Calculated properties

When CuGa2PSe2 (I-4m2) is calculated with HSE12s, the calculated smallest direct gap is 1.507 eV and the median energy of the optical transitions is 5.754 eV.
When MgTa$_{2}$O$_{6}$ (magnesium tantalate) (P4$_{2}$/mnm) (+3% uniaxial strain along [110], other dimensions held) is calculated with HSE06 hybrid DFT, the calculated smallest direct gap is 4.365 eV, the hole mass (harmonic mean over directions) is 2.098 m_e, the energy relative to the unstrained cell is 12.19 meV/atom and the uniaxial stress, positive in tension is 11.02 GPa. As measured, MgTa2O6 (P42/mnm) has an optical gap of 4.28 eV (at an unstated temperature, from the absorption edge in transmission, on a single crystal).
We ran HSE06 hybrid DFT on BaGe3S4 (Cmmm) and found that its calculated smallest direct gap is 1.016 eV.
We ran r2SCAN0 on rhombohedral perovskite lanthanum aluminate (+3.6% shear strain between [1-100] and [11-20]) and found that its calculated smallest direct gap is 6.294 eV. Measurements on unstrained LaAlO3 (perovskite, R-3c) find a band gap of 5.6 eV.
We ran GW (G0W0 from r2SCAN) on C$_{9}$H$_{11}$NO$_{3}$ (P1) and found that its calculated smallest direct gap is 6.077 eV.
When FrKNaP (P-3m1) is calculated with r2SCAN+D3(BJ)+SOC (remark: doubtful: it relaxed to a cell whose proportions differ from the given one's by over 8%), the calculated smallest direct gap is 0.466 eV.
When H$_{8}$NC$_{3}$Cl (P2$_{1}$/c) (+2.4% uniaxial strain along [010]) is calculated with DD-RSH-CAM, the calculated smallest direct gap is 9.484 eV.
We ran r2SCAN+rVV10 on C6H10N4O (P-1) (at 0.5 GPa) and found that its calculated smallest direct gap is 4.304 eV.
When Cs$_{2}$PdF$_{3}$Br (Amm2) (-0.75% biaxial strain in the (001) plane) is calculated with HSE06 hybrid DFT, the calculated smallest direct gap is 3.441 eV, the energy relative to the unstrained cell is 0.421 meV/atom and the mean in-plane stress, positive in tension is -0.260 GPa.
When AgGaS$_{2}$ (silver gallium sulfide) (R-3m) (+2.25% shear strain between [11-20] and [1-100]) is calculated with TASK, the calculated smallest direct gap is 2.463 eV. Experimentally, unstrained AgGaS2 (chalcopyrite, I-42d) has a band gap of 2.73 eV (300 K).
We ran HSE06@PBE on HfGeSi$_{2}$O$_{8}$ (P3) (+1.6% biaxial strain in the (0001) plane) and found that its calculated smallest direct gap is 6.416 eV.
We ran HSE06 hybrid DFT on KAg$_{2}$AsO$_{4}$ (I222) and found that its calculated smallest direct gap is 2.760 eV and its hole mass (harmonic mean over directions) is 1.130 m_e.
When ordered CoPSe$_{0.75}$S$_{0.25}$ (R3) is calculated with evGW0@PBEsol, the calculated smallest direct gap is 1.550 eV.
We ran DFT (PBEsol) on Li$_{2}$CN$_{2}$ (lithium cyanamide) (I4/mmm) (+1% biaxial strain in the (001) plane) and found that its calculated smallest direct gap is 3.620 eV.
We ran r2SCAN meta-GGA on Mg$_{7}$S$_{5}$Se$_{2}$ (R-3m) and found that its calculated smallest direct gap is 3.523 eV.
When AgCdPS$_{4}$ (I-4) is calculated with r2SCAN meta-GGA, the calculated smallest direct gap is 2.890 eV.